Calculated properties

At the MACE-MPA-0 (machine-learned potential) level, La₂CuAl₃ (space group P3m1) (remark: without LO-TO splitting) shows a top zone-centre optical mode of 303 cm-1.

According to r²SCAN, ordered Rb₀.₅Na₀.₅NbO₃ (space group Pm) (lattice fixed to that of KNaNb₂O₆) (remark: without LO-TO splitting) has a top zone-centre optical mode of 867 cm-1.

When KAsF6 (R-3) is measured, the highest zone-centre phonon is 703 cm⁻¹ (powder, infrared absorption). According to r²SCAN, KAsF6 (space group R-3) (remark: without LO-TO splitting) has a top zone-centre optical mode of 678 cm-1.

According to HSE06, KAgRbIrH6 (space group F-43m) (remark: without LO-TO splitting) has a top zone-centre optical mode of 2247 cm-1.

At the r²SCAN level, Ca₆ZrS₈ (space group Fm-3m) (remark: without LO-TO splitting) shows a top zone-centre optical mode of 304 cm-1.

According to GGA-PBEsol, KNaTiF₆ (space group P312) ((10-10) in-plane biaxial strain of +2%) (remark: without LO-TO splitting) has a top zone-centre optical mode of 580 cm-1.

According to LDA, Pb2Zn2S3Se (space group P3m1) (remark: without LO-TO splitting) has a top zone-centre optical mode of 338 cm-1.

According to SevenNet-l3i5 (machine-learned potential), CdPb₃SeTe₃ (space group R3m) (remark: without LO-TO splitting) has a top zone-centre optical mode of 131 cm-1.

According to GGA-PBEsol, Mn₂PtGe (space group P4/mmm) (-2.4% axial strain in the [100] direction) (remark: without LO-TO splitting) has a top zone-centre optical mode of 276 cm-1.

At the SevenNet-l3i5 (machine-learned potential) level, Ta₅V (space group Cmmm) ((010) in-plane biaxial strain of +1.5%) (remark: without LO-TO splitting) shows a top zone-centre optical mode of 213 cm-1.

At the MACE-MPA-0 (machine-learned potential) level, Co₂Zn₂Ge (space group P-3m1) (under uniaxial strain of -2.4% in the [11-20] direction, other dimensions fixed) (remark: without LO-TO splitting) shows a top zone-centre optical mode of 287 cm-1.

At the HSE06+D3 level, AlAsSiSe (space group P3m1) (-1% axial strain in the [11-20] direction) (remark: without LO-TO splitting) shows a top zone-centre optical mode of 508 cm-1.

At the r²SCAN level, ordered BeS₀.₅Te₀.₅ (space group I-42d) (under biaxial strain of +3.6% in the (001) plane, other dimensions fixed) (remark: without LO-TO splitting) shows a top zone-centre optical mode of 543 cm-1.

At the HSE06 level, Sc₂TiAlO (space group P4/mmm) (remark: without LO-TO splitting) shows a top zone-centre optical mode of 570 cm-1.

At the PET-OMat-S (machine-learned potential) level, Au2In2BiSb (space group P-4m2) (+3% biaxial strain in the (001) plane) (remark: without LO-TO splitting) shows a top zone-centre optical mode of 121 cm-1.

At the GGA-PBEsol level, InBN₂ (space group P-4m2) ((110) in-plane biaxial strain of +1.5%) (remark: without LO-TO splitting) shows a top zone-centre optical mode of 870 cm-1.

At the PET-OMat-S (machine-learned potential) level, PbGeSi (space group C2/m) (remark: without LO-TO splitting) shows a top zone-centre optical mode of 387 cm-1.

According to HSE06, Pd₄AgGaP (space group P4/mmm) (remark: without LO-TO splitting) has a top zone-centre optical mode of 321 cm-1.

At the PET-MAD-S 1.6 (machine-learned potential) level, scandium niobate (ScNbO₄) (space group Cmc2₁) ((001) in-plane biaxial strain of +0.8%) (remark: without LO-TO splitting) shows a top zone-centre optical mode of 917 cm-1.

According to HSE06, Mn2Fe (space group C2/c) (remark: without LO-TO splitting) has a top zone-centre optical mode of 338 cm-1.

At the r²SCAN level, GaB3As2BiSb (space group Cm) (remark: without LO-TO splitting) shows a top zone-centre optical mode of 626 cm-1.

At the HSE06 level, Hf2MoPt (space group P4/mmm) (remark: without LO-TO splitting) shows a top zone-centre optical mode of 205 cm-1.

According to MACE-MPA-0 (machine-learned potential), Nb2Ru3Co (space group R-3m) (on the lattice of Nb2Fe3Co) (remark: without LO-TO splitting) has a top zone-centre optical mode of 467 cm-1.

According to SevenNet-l3i5 (machine-learned potential), V₂Pt₃Zn (space group P4/mmm) (+0.75% axial strain in the [001] direction) (remark: without LO-TO splitting) has a top zone-centre optical mode of 275 cm-1.

At the HSE06 level, ordered W₀.₇₅Mo₀.₂₅Ta₂ (space group Immm) (remark: without LO-TO splitting) shows a top zone-centre optical mode of 220 cm-1.

At the MACE-MPA-0 (machine-learned potential) level, ZrCr₂SiC₄ (space group P3m1) (remark: without LO-TO splitting) shows a top zone-centre optical mode of 611 cm-1.

According to GGA-PBEsol, Y2GaTe (space group R-3m) (remark: without LO-TO splitting) has a top zone-centre optical mode of 201 cm-1.

At the HSE06 level, AlZn₃ (space group R-3m) (remark: doubtful: it relaxed to a cell whose proportions differ from the given one's by over 8%; without LO-TO splitting) shows a top zone-centre optical mode of 284 cm-1.

According to r²SCAN, Fr₂CdH₄ (space group I4/mmm) (under +5.4% shear between [001] and [110]) (remark: without LO-TO splitting) has a top zone-centre optical mode of 1096 cm-1.

According to r²SCAN, Ga3AlN3P (space group P3m1) (remark: without LO-TO splitting) has a top zone-centre optical mode of 737 cm-1.

At the r²SCAN level, stannite Ag₂ZnSnTe₄ (remark: without LO-TO splitting) shows a top zone-centre optical mode of 187 cm-1.

At the HSE12s level, LaMo₂Ga₂C (space group P4/mmm) (lattice fixed to that of LaMo₂Si₂C) (remark: without LO-TO splitting) shows a top zone-centre optical mode of 598 cm-1.